DFT results

* Na₄InVO₆ [Cm]: PBEsol crystallographic density D_x 3.292 g/cm3, ⟨d_NN⟩ 1.980 Å, lattice parameter a 6.406 Å, lattice parameter b 11.42 Å, c-axis length 4.879 Å, cell angle beta (conventional cell) 90.14 deg
* BaPbSr₂Ti₄O₁₂ [P4/mmm]: r2SCAN crystallographic density D_x 6.124 g/cm3, ⟨d_NN⟩ 2.125 Å, lattice parameter a 5.573 Å, c-axis length 7.886 Å, average nearest-neighbor distance around Ba (CN = 12) 2.813 Å, average nearest-neighbor distance around Pb (CN = 12) 2.809 Å
* Nb₂Br₇Cl [Cm]: PBE+D3(BJ) crystallographic density D_x 4.577 g/cm3, ⟨d_NN⟩ 2.521 Å, lattice parameter a 12.32 Å, lattice parameter b 7.074 Å, c-axis length 8.680 Å, cell angle beta (conventional cell) 131.6 deg
* Zr₃TiGe₄Si₄ [C222]: r2SCAN crystallographic density D_x 5.984 g/cm3, ⟨d_NN⟩ 2.653 Å, lattice parameter a 8.761 Å, lattice parameter b 8.973 Å, c-axis length 5.114 Å, average nearest-neighbor distance around Ti (CN = 10) 2.809 Å
* Yb4SeS3 [Pm-3m]: r2SCAN crystallographic density D_x 8.075 g/cm3, ⟨d_NN⟩ 2.815 Å, lattice parameter a 5.629 Å, average nearest-neighbor distance around Se (CN = 6) 2.815 Å, average nearest-neighbor distance around S (CN = 6) 2.815 Å
* ZrSc5VTe2 [Amm2]: r2SCAN crystallographic density D_x 5.062 g/cm3, ⟨d_NN⟩ 2.862 Å, lattice parameter a 3.980 Å, lattice parameter b 13.40 Å, c-axis length 7.656 Å, average nearest-neighbor distance around Zr (CN = 2) 2.676 Å
* Na₄SrCaV₈O₂₄ [P422]: PBEsol crystallographic density D_x 3.090 g/cm3, ⟨d_NN⟩ 1.805 Å, lattice parameter a 10.45 Å, c-axis length 4.977 Å, average nearest-neighbor distance around Sr (CN = 8) 2.540 Å, average nearest-neighbor distance around Ca (CN = 8) 2.448 Å
* Mg₈ZnCdO₁₀ [P2/m]: PBE crystallographic density D_x 4.388 g/cm3, ⟨d_NN⟩ 2.131 Å, lattice parameter a 5.284 Å, lattice parameter b 3.045 Å, c-axis length 12.65 Å, cell angle beta (conventional cell) 98.16 deg
* HfZr₃Mn₈ [P3m1]: PBEsol crystallographic density D_x 8.990 g/cm3, ⟨d_NN⟩ 2.550 Å, lattice parameter a 4.852 Å, c-axis length 8.079 Å, average nearest-neighbor distance around Zr (CN = 16) 2.894 Å, average nearest-neighbor distance around Hf (CN = 16) 2.889 Å
* Sb₂SeS₂ [Pnma]: PBE+D3(BJ) crystallographic density D_x 5.273 g/cm3, ⟨d_NN⟩ 2.575 Å, lattice parameter a 11.41 Å, lattice parameter b 3.887 Å, c-axis length 10.98 Å, mean nearest-neighbour (NN) separation for selenium 2.712 Å; vs measured: a = 11.527, b = 3.882, c = 11.379 Å (300 K, powder XRD, on the paper's own axes)
* Al3GaP3As [Cm]: PBEsol crystallographic density D_x 3.156 g/cm3, ⟨d_NN⟩ 2.374 Å, lattice parameter a 12.93 Å, lattice parameter b 3.899 Å, c-axis length 6.752 Å, cell angle beta (conventional cell) 100.0 deg
* K₃NaTe₂O₆ [P3̄]: r2SCAN crystallographic density D_x 3.719 g/cm3, ⟨d_NN⟩ 2.145 Å, lattice parameter a 6.116 Å, c-axis length 6.775 Å, average nearest-neighbor distance around K (CN = 6) 2.813 Å, average nearest-neighbor distance around Na (CN = 6) 2.588 Å
* HfZr3O4S2Te2 [P1]: LDA crystallographic density D_x 7.098 g/cm3, ⟨d_NN⟩ 2.274 Å, lattice parameter a 5.781 Å, lattice parameter b 5.816 Å, c-axis length 5.818 Å, average nearest-neighbor distance around Zr (CN = 3) 2.112 Å
* TaMo₂SnSe₄S₄ [P3m1]: PBE+D3(BJ) crystallographic density D_x 6.493 g/cm3, ⟨d_NN⟩ 2.514 Å, lattice parameter a 3.339 Å, c-axis length 24.79 Å, average nearest-neighbor distance around S (CN = 3) 2.466 Å, average nearest-neighbor distance around Se (CN = 3) 2.608 Å
* IrPd [P4/mmm]: PBEsol crystallographic density D_x 17.42 g/cm3, ⟨d_NN⟩ 2.716 Å, average nearest-neighbor distance around Pd (CN = 12) 2.720 Å, average nearest-neighbor distance around Ir (CN = 12) 2.720 Å
* In4GaP2Sb3 [Cm]: r2SCAN crystallographic density D_x 5.315 g/cm3, ⟨d_NN⟩ 2.597 Å, lattice parameter a 22.86 Å, lattice parameter b 4.380 Å, c-axis length 6.196 Å, cell angle beta (conventional cell) 105.6 deg